Simulation summary

Task: estimate the evGW0@r2SCAN result for NaLiV₂Se₃S (C2/m) (+3% biaxial strain in the (001) plane).
Answer: computed Eg 0.79 eV

In the lab, Ga2AlN3 (alloy, P63mc) shows a band gap of 4.09 eV (film, photoluminescence peak).
Q: What does GLLB-SC give for Ga₂AlN₃ (P3m1) (+2% biaxial strain in the (0001) plane)?
A: The computed Eg is 3.72 eV.